DFT results

Crystal & Symmetry & Case & Method & Result & measured \\
\hline
titanium niobium oxide TiNb2O7 & C2/m & - & r2SCAN meta-GGA & density 4.29 g/cc; energy above the convex hull of competing phases 21 meV per atom; energy of cohesion 6.74 eV/atom & density = 4.34 g/cm³ (monoclinic) \\
lanthanum gadolinium oxide LaGdO3 & P-3m1 & - & r2SCAN meta-GGA & maximum atomic magnetic moment μ_max 6.86 Bohr magnetons; Js 0.00 T; min(E_non-FM) − EFM -3.4 meV per magnetic atom & - \\
rosiaite-type PbSb2O6 & - & - & DFT (PBE) & bulk modulus B0 92 GPa & - \\
barium mercury tantalum oxide Ba3HgTa2O9 & P-3m1 & - & an optimally tuned hybrid (PBE-based) & tuned short-range Fock exchange fraction α 22.2 %; spatial spread of the Wannier orbital on which the hybrid functional is tuned 1.45 Å² & - \\
zirconium beryllium carbide Zr2BeC2 & R3m & - & r2SCAN meta-GGA & heat of formation -0.79 eV/atom & - \\
EuCl2 & Pnma & - & DFT (PBE) & average volume per atom 26.1 Å^3/atom & - \\
zinc-blende InP & F-43m & - & HSEsol & calculated VBM–CBM gap 1.41 eV & band gap = 1.35 eV (300 K) \\
Au3TlIn8 & Pm-3m & - & r2SCAN meta-GGA & calculated VBM–CBM gap 0.00 eV & - \\
ErOs2Si2 & I4/mmm & - & DFT (PBE) & bulk modulus B0 174 GPa & - \\
LiFe(O2)2 & P42/n & - & r2SCAN+U & heat of formation -0.87 eV/atom & - \\
MgSi4B2 & Cmcm & - & DFT (PBE) & density 2.61 g/cc; energy above the convex hull of competing phases 138 meV per atom; energy of cohesion 4.54 eV/atom; DOS at the Fermi level 0.10 per eV per atom & - \\
lithium titanium rhodium arsenide LiTiRhAs & F-43m & - & r2SCAN meta-GGA & net magnetization 0.24 μB per atom & - \\
iron indium chromium sulfide Fe2In2Cr7S16 & Pm & - & r2SCAN meta-GGA & heat of formation -0.91 eV/atom & - \\
ZrTiRh2 & Fm-3m & - & r2SCAN meta-GGA & average volume per atom 16.3 Å^3/atom & - \\
YCuOSe & P4mm & - & a Pourbaix diagram (r2SCAN+rVV10, with tabulated energies of ions and oxides) & highest atomic fraction in aqueous or gaseous species (excluding O and H atoms) at pH 7 over the potential range −0.7 to 0.7 V 67 %; volume ratio of oxygen-containing solid products to the parent phase at its least stable potential between −0.7 and 0.7 V at pH 7 0.3; maximum Pourbaix decomposition energy at pH 7 from −0.7 to 0.7 V 0.39 eV/atom & - \\
CrB-type ZrPt (111) & - & - & r2SCAN meta-GGA & WF 3.95 eV & - \\
ordered PtTe1.5Se0.5 & P-3m1 & - & r2SCAN+rVV10 & net magnetization 0.00 μB per atom & - \\
alpha-CoV2O6 & C2/m & - & r2SCAN meta-GGA & average volume per atom 11.2 Å^3/atom & CoV2O6 (C2): volume = 11.12 Å³/atom (diffraction) \\
zirconium niobium silicide Zr2Nb3Si4 & P21/c & - & DFT (PBEsol) & average volume per atom 16.4 Å^3/atom & - \\
Li2Fe(SO4)2 & P-3 & element: Fe & r2SCAN+U+V (U and V by linear response) & r2SCAN+U+V max. site moment 3.57 Bohr magnetons & - \\
Co-Ni compound Co7Ni & Im-3m & - & r2SCAN meta-GGA & average volume per atom 10.9 Å^3/atom & - \\
V-Ni-Be compound VNi6Be & P4/mmm & - & r2SCAN meta-GGA & calculated VBM–CBM gap 0.00 eV & - \\
silver rhenium iodide Ag2ReI6 & I4/mmm & - & r2SCAN+rVV10 & heat of formation 0.04 eV/atom & - \\
strontium iron indium oxide Sr2FeInO5 & Ima2 & - & r2SCAN meta-GGA & net magnetization 0.00 μB per atom & - \\